Benchmark for Cu9Fe9S16 (P-42m)

Density: measured: 4.36 g/cm³ (mooihoekite, tetragonal) | calculated: r2SCAN 4.44 g/cm³
Volume: measured: 17.74 Å³/atom (diffraction) | calculated: r2SCAN 17.45 Å³/atom